Simulation summary

According to rev-vdW-DF2, As2 Ca1 Co2 (P3̄m1) has a density of states N(E) averaged over approximately EF ± 0.2 eV of 0.818 states/eV per atom.
According to LDA, Ca2 Cd1 Cs1 O4 Rb1 (Cm) (remark: doubtful) has a hole effective mass mh* harmonically averaged over directions of 2.826 m₀.
At the PBEsol level, Cr3Si (Pm-3n) (-3.6% biaxial strain in the (001) plane) shows a volume of 10.6 Å^3/atom. Experimentally, unstrained Cr3Si (Pm-3n) has a volume of 11.81 Å³/atom (diffraction).
According to PET-MAD-S 1.6 (machine-learned potential), As1 Ca1 Li1 (P6̄m2) has a VRH shear modulus G of 29.48 GPa, a VRH Young's modulus of 72.49 GPa, a C11 of 102.2 GPa, a C12 of 30.51 GPa, a C13 of 8.69 GPa and a C33 of 103.3 GPa.
At the AM05 level, B1 Mg3 N3 (P4/mmm) shows a volume of 10.7 Å^3/atom. Experimentally, B1 Mg3 N3 (P63/mmc) has a volume of 12.46 Å³/atom (diffraction).
According to r²SCAN, Bi1 Cu1 S4 Zr1 (Imma) (at 1 GPa) has a lattice parameter a of 7.491 Å, a lattice parameter b of 7.565 Å, a c lattice constant of 10.88 Å, a crystal density of 5.302 g cm⁻³, a ⟨dNN⟩ of 2.424 Å and a smallest first-neighbour distance of zirconium of 2.557 Å.
According to r²SCAN, Ba1 F1 La1 S2 (P4/nmm) (+1% biaxial strain parallel to (100), zero out-of-plane strain) has a calculated E_gap of 0.90 eV.
At the vdW-DF level, Cu2 Mn1 S1 Se3 Sn1 (Cm) shows a net spin moment of 0.61 μB per atom.